In4Se3 (Pnnm): calculated and measured properties

### Transverse speed of sound
| source | value | notes |
|---|---|---|
| LAK | 1.69 km/s | calculated |
| DFT (LDA) | 1.76 km/s | calculated |
| revPBE | 1.41 km/s | calculated |
| revTPSS | 1.71 km/s | calculated |
| BEEF-vdW | 1.58 km/s | calculated |
| DFT (r2SCAN) | 1.68 km/s | calculated |
| rVV10 | 1.66 km/s | calculated |
| r2SCAN, from the elastic constants | 1.68 km/s | calculated |
| RPBE | 1.3 km/s | calculated |
| optB86b-vdW | 1.69 km/s | calculated |
| optB88-vdW | 1.66 km/s | calculated |
| DFT-PBE | 1.57 km/s | calculated |
| AM05 | 1.65 km/s | calculated |
| DFT-PBEsol | 1.7 km/s | calculated |
| measured | 1.81 km/s | polycrystal, ultrasonic measurement |

### Poisson's ratio
| source | value | notes |
|---|---|---|
| r2SCAN+rVV10 | 0.27 | calculated |
| measured | 0.25 | powder, ultrasonic sound velocities |

### Lattice thermal conductivity at 300 K
| source | value | notes |
|---|---|---|
| Boltzmann equation in r2SCAN | 0.71 W/(m K) | calculated |
| r2SCAN+rVV10 | 0.81 W/(m K) | calculated |
| Boltzmann equation in r2SCAN+rVV10 | 0.81 W/(m K) | calculated |
| Slack's formula on r2SCAN's elastic constants | 0.9 W/(m K) | calculated |
| Boltzmann equation in PBEsol | 0.64 W/(m K) | calculated |
| measured | 0.84 W/(m K) | thermal conductivity, polycrystal, 323 K, less the electrons' part, laser flash |